Simulation summary

| formula | symmetry | method | remark | result |
|---|---|---|---|---|
| Li2Sc2ThZr4N8 | P-3m1 | r2SCAN meta-GGA | - | calculated bandgap energy 0.00 eV |
| AcLa24As23 | I4/mmm | r²SCAN+rVV10 | the magnetic order is undecided | net spin moment 0.06 Bohr magnetons per atom |
| CsCa2Cu9As5 | P-6m2 | DFT (PBEsol) | - | G-modulus 27 GPa; E 72 GPa |
| Zn2InGaAl2Sn2N8 | Pc | r²SCAN+rVV10 | - | volume 12.5 Å³ per atom |
| Y5ON4 | I4/m | r2SCAN meta-GGA | - | bulk modulus B_0 169 GPa |
| GaPtSi | R-3m | r2SCAN meta-GGA | - | volume 16.6 Å³ per atom |
| PbGe4O10 | Pnnm | r²SCAN+rVV10 | - | calculated bandgap energy 1.29 eV |
| Sn2Sc8BaTe8 | Cmcm | r2SCAN meta-GGA | - | G-modulus 31 GPa; E 77 GPa |
| Ga2MgLuSrSe6F | P312 | DD-RSH-CAM with spin-orbit coupling | - | calculated bandgap energy 3.26 eV |
| caesium tetrafluoroargentate(III) (CsAgF4) | Cmc2_1 | HSE06 hybrid DFT | - | calculated minimum vertical gap between the valence and conduction bands 3.91 eV; calculated SOC-corrected band gap 3.88 eV |
| ZrSi2N4 | P-3m1 | r2SCAN meta-GGA | - | volume 11.3 Å³ per atom |
| GdLiOSe | P4/nmm | an estimate of Ce³⁺'s light (PBEsol ΔSCF and a learned potential's force constants) | - | estimated Stokes shift for trivalent cerium 0.23 eV; estimated FWHM of each of the two Ce³⁺ emission bands at 300 K 200 meV |